Computed values

At the DFT-PBE level, B2 GaNi (at the lattice parameters of NiAl) shows a mean density of states in a window of roughly ±0.2 eV centred on E_F of 0.430 states/eV per atom, an avg. Fermi velocity v_F of 7.021 10⁵ m/s and a largest on-site spin moment of 0.000 μB. At the DFT-PBEsol level, AuInPdSb (space group P3m1, trigonal) (at the lattice parameters of InAuCuSb) shows a bulk resistivity at room temperature of 15 μΩ·cm. At the PET-OMAD-S (machine-learned potential) level, silver indium diselenide (space group R-3m, rhombohedral) shows a C44 of 26.43 GPa, a Voigt-Reuss-Hill Poisson ratio ν_VRH of 0.343, a longitudinal wave velocity of the polycrystalline aggregate of 3.721 km s⁻¹, an aggregate shear-wave velocity V_S of 1.817 km s⁻¹ and a Debye temperature derived from elastic moduli of 218.0 K. In the lab, AgInSe2 (I-42d) shows a transverse speed of sound of 1.51 km/s (by ultrasonic resonance interference, on a polycrystal). In the lab, AgInSe2 (chalcopyrite, I-42d) shows a Debye temperature of 138 K (single crystal). In the lab, AgInSe2 (tetragonal chalcopyrite, I-42d) shows a longitudinal speed of sound of 3.296 km/s (ceramic, ultrasonic resonance interference). According to rigid-ion Morse (force field), stishovite (silicon dioxide) (at 4 GPa) has a mean atomic volume of 8 Å³/atom. When SiO2 (P42/mnm) at ambient pressure is measured, the volume is 7.77 Å³/atom (300 K, diffraction). At the DFT-PBE level, AlB2-type vanadium diboride (space group P6/mmm, hexagonal) shows a mean density of states in a window of roughly ±0.4 eV centred on E_F of 0.377 states/eV per atom. According to GW (G₀W₀@PBE), zinc-blende aluminum nitride has a calculated VBM–CBM gap of 4.7 eV. In the lab, it shows a band gap of 5.34 eV (zinc blende, indirect). According to PBE+D3, cubic boron arsenide (space group F-43m, cubic) ((001) biaxial strain, ε = +2.4%) has a mean atomic volume of 14 Å³/atom. In the lab, unstrained BAs (F-43m) shows a volume of 13.63 Å³/atom (diffraction). At the Tersoff (force field) level, ZB gallium(III) arsenide ((001) biaxial strain, ε = -1.2%) shows an energy relative to the unstrained structure of 2.812 meV per atom and an average in-plane normal stress (+ tensile, − compressive) of -1.692 GPa.